Simulation summary

Crystal	Space group	Case	observed	Functional	Remark	Result
Sn₃Pb₄Te₇	R3m	ε_biax = -2.4% in the (0001) plane	-	r²SCAN	-	volume 32.9 Å³ per atom
AlCo₄W	F4̄3m	-	-	GGA-PBEsol	-	volume 11.5 Å³ per atom
cubic Laves phase Co₂Sc	-	in the UCo₂ lattice	unstrained Co2Sc (MgCu2 type, Fd-3m): band gap 0 eV (a metal, no gap)	HSE	-	theoretical band gap 0.00 eV
Ta₃BaO₈	C2/m	-	-	r²SCAN	-	density 6.389 g/cm³; mean distance to the nearest neighbour 1.943 Å; lattice constant a 9.039 Å; lattice constant b 6.097 Å; lattice constant c 7.625 Å; β of the conventional cell 91.27 °
Ni₂Pt₃Fe	P1̄	P1̄ site ordering	-	r²SCAN+rVV10	-	net moment 0.99 μB per atom
Co₄Ir	C2/m	-	-	SOGGA	doubtful: it includes the strain energy of another functional's geometry	energy of formation 0.06 eV per atom
Al₄ScY₃O₁₂	Pm	-	-	r²SCAN	-	theoretical band gap 5.19 eV
ordered Zn₀.₄Cd₀.₆S₀.₆Se₀.₄	Imm2	-	-	GGA-PBEsol	-	volume 23.7 Å³ per atom
HgO (mercuric oxide)	P6₃mc	-	HgO (Imm2): volume 16.13 Å³/atom (diffraction)	r²SCAN+D3(BJ)	doubtful: it relaxed to a cell whose proportions differ from the given one's by over 8%	volume 16.8 Å³ per atom
LiTlO	C2/m	-	-	HSE06+D3	-	theoretical smallest direct gap 1.137 eV; energy relative to the Pmmn structure 73.12 meV/atom
gahnite (zinc aluminate)	-	ε_biax = +3.6% in the (111) plane	unstrained ZnAl2O4 (Fd-3m): volume 9.44 Å³/atom (diffraction)	HSE	-	volume 10.0 Å³ per atom
C8H4Cl2N2	C2/c	at 1 GPa	-	r²SCAN+D3(BJ)	-	longest distance from C to its first shell of neighbours 1.426 Å; change in volume -6.833 %
ordered ZrS₁.₂₅Se₀.₅Te₀.₂₅	P3m1	-	-	r²SCAN+D3(BJ)	-	volume 24.3 Å³ per atom
SrB₂O₃F₂	P31m	-	-	SCAN+rVV10	-	energy of formation -3.28 eV per atom
NaTl₂SbO₄	I4̄	-	-	r²SCAN	doubtful: it relaxed to a cell whose proportions differ from the given one's by over 8%	energy of formation -1.24 eV per atom
CoIrRu	Pmm2	-	-	GGA-PBEsol	doubtful: two programs disagree under PBEsol	extinction coefficient at 589 nm 5.892; extinction coefficient at 193 nm 2.129
NiVSi	Pnma	strained +2.25% in shear between [001] and [100]	-	r²SCAN	-	mean distance to the nearest neighbour 2.329 Å; shortest distance from V to its first shell of neighbours 2.494 Å; longest distance from V to its first shell of neighbours 3.262 Å
Ba2UMnS6	Fm-3m	+0.5% uniaxial strain along [110]	-	GGA-PBEsol	-	volume 23.8 Å³ per atom
MoNi2Ga	P4/mmm	-	-	LDA+SOC	-	density of states within about 0.2 eV of the Fermi level 0.812 states/eV per atom; mean Fermi velocity 3.755 10⁵ m/s
Co₆WTa₅	Immm	in the Ta₅WMo₆ lattice	-	HSEsol	-	density of states within about 0.4 eV of the Fermi level 0.370 states/eV per atom; spin polarisation near the Fermi level 39.31 %; largest spin moment on one atom 2.001 μB
Al2PSb	I-42d	-	-	HSE	-	mean electron mass 0.32 electron masses
Al₂Co₃Mn	P3̄m1	-	-	PET-OMat-S (machine-learned potential)	-	volume 11.6 Å³ per atom
ReF₆ (rhenium hexafluoride)	R3̄	at p = 1 GPa	-	rVV10	-	density of states within about 0.2 eV of the Fermi level 1.005 states/eV per atom; spin polarisation near the Fermi level 99.94 %; largest spin moment on one atom 0.543 μB
Cr7Al	I4/mmm	-	-	GGA-PBEsol	-	lowest optical phonon at the zone centre (negative if imaginary) 203.6 cm⁻¹